Computed values

Calculations on YPtSn (space group Pnma) with r2SCAN meta-GGA yield a formation energy from the elements of -1.17 eV/atom.
With r2SCAN meta-GGA, we obtain for Fe₂Al₅Ge₃ (space group No. 166) a formation energy from the elements of -0.02 eV/atom.
Calculations on Sr₄NiO₅ (space group No. 83) with r²SCAN+U yield a formation energy from the elements of -2.64 eV/atom.
Calculations on MoAl₁₂ (space group No. 204) with r2SCAN meta-GGA yield a formation energy from the elements of -0.11 eV/atom.
Calculations on LaMoGa (space group No. 129) with r2SCAN meta-GGA yield a formation energy from the elements of -0.25 eV/atom.
With r²SCAN+U, we obtain for Rb₁₃Fe₁₇O₃₂ (space group No. 82) a formation energy from the elements of -1.72 eV/atom.
Calculations on Y4MnN5 (space group Pmmm) with r2SCAN meta-GGA yield a formation energy from the elements of -1.62 eV/atom.
With r2SCAN meta-GGA, we obtain for FePd7Be8 (space group I4132) a formation energy from the elements of -0.49 eV/atom.
Calculations on CuSc₂O₄ (space group No. 14) with r²SCAN+rVV10 yield a formation energy from the elements of -2.98 eV/atom.
Calculations on ZnBe₂N₂ (space group No. 166) with r2SCAN meta-GGA yield a formation energy from the elements of -0.71 eV/atom.
With r²SCAN+rVV10, we obtain for Sc₂SbTe₅ (space group No. 139) a formation energy from the elements of -0.66 eV/atom.
With r2SCAN meta-GGA, we obtain for CrAuAl₂ (space group No. 123) a formation energy from the elements of -0.22 eV/atom.
Calculations on Hg₅W₁₈O₅₄ (space group No. 189) with r2SCAN meta-GGA yield a formation energy from the elements of -2.15 eV/atom.
With r2SCAN meta-GGA, we obtain for Tb₃V (space group No. 123) a formation energy from the elements of 0.21 eV/atom.
With r2SCAN meta-GGA, we obtain for TiVSi₄ (space group No. 123) a formation energy from the elements of -0.36 eV/atom.
With r2SCAN meta-GGA, we obtain for half-Heusler MgNiBi a formation energy from the elements of -0.21 eV/atom.
With r²SCAN+rVV10, we obtain for Be3Bi2P4 (space group P21/m) a formation energy from the elements of -0.21 eV/atom.
Calculations on Ge2Sb2S5 (space group P-3m1) with optB86b-vdW yield a formation energy from the elements of -0.24 eV/atom.
With HSEsol, we obtain for Ag₂RuCO₂F₆ (space group No. 2) a formation energy from the elements of -1.50 eV/atom.
Calculations on Zn₂SiO₄ (zinc orthosilicate) (space group No. 91) with r2SCAN meta-GGA yield a formation energy from the elements of -2.18 eV/atom. Experiment gives Zn2SiO4 (R-3) a formation enthalpy of -1643 kJ/mol, or -2.433 eV/atom (298 K, Kubaschewski's thermochemical tables).
With r²SCAN+U+rVV10, we obtain for BaDyFe4O7 (space group P1) a formation energy from the elements of -2.24 eV/atom.
Calculations on CuMoTe2S6 (space group Pm) with r²SCAN+rVV10 yield a formation energy from the elements of -0.28 eV/atom.
Calculations on Rb₂SrBeH₆ (space group No. 225) with r2SCAN meta-GGA yield a formation energy from the elements of -0.21 eV/atom.
Calculations on RuO₃ (ruthenium(VI) oxide) (space group No. 74) with r²SCAN+rVV10 yield a formation energy from the elements of -0.87 eV/atom.